According to r²SCAN+rVV10, trigonal Bi2Te (P-3m1) has a volume of 33.4 Å³ per atom.

According to r²SCAN+rVV10, GeSi2S6 (Fdd2) has a volume of 24.0 Å³ per atom.

According to r²SCAN, Tb5Fe12Sb7 (P4/mmm) has a volume of 20.5 Å³ per atom.

According to r²SCAN, cubic Pb4O7 (Fd-3m) has a volume of 14.7 Å³ per atom.

At the r²SCAN level, orthorhombic SiB4O8 (Pba2) shows a volume of 8.1 Å³ per atom.

At the r²SCAN level, orthorhombic MnCoSi4 (Cmce) shows a volume of 12.4 Å³ per atom.

According to r²SCAN, orthorhombic Mg2ZnN2 (Ibca) has a volume of 11.9 Å³ per atom.

At the r²SCAN level, trigonal Mg2AgB3 (P-3m1) shows a volume of 11.7 Å³ per atom.

At the r²SCAN level, B2 ScCu (Pm-3m) shows a volume of 16.9 Å³ per atom. When ScCu (Pm-3m) is measured, the volume is 17.26 Å³/atom (diffraction).

According to r²SCAN+U, orthorhombic Ba2Fe2SiO7 (Cmm2) has a volume of 15.8 Å³ per atom.

At the r²SCAN level, monoclinic scandium monocarbide (C2/c) shows a volume of 12.7 Å³ per atom.

According to r²SCAN, RbPbNb3MoO12 (R3m) has a volume of 14.1 Å³ per atom.

At the r²SCAN+rVV10 level, Cs4Mg7Ge6Sb10 (R3c) shows a volume of 31.4 Å³ per atom.

According to r²SCAN+rVV10, orthorhombic Cs2SnCl4 (Fmm2) has a volume of 37.1 Å³ per atom.

At the r²SCAN level, cubic CuGa2 (Fm-3m) shows a volume of 15.8 Å³ per atom. Experiment gives CuGa2 (P4/mmm) a volume of 15.59 Å³/atom (diffraction).

At the r²SCAN level, PdGa2 (Fm-3m) shows a volume of 17.3 Å³ per atom.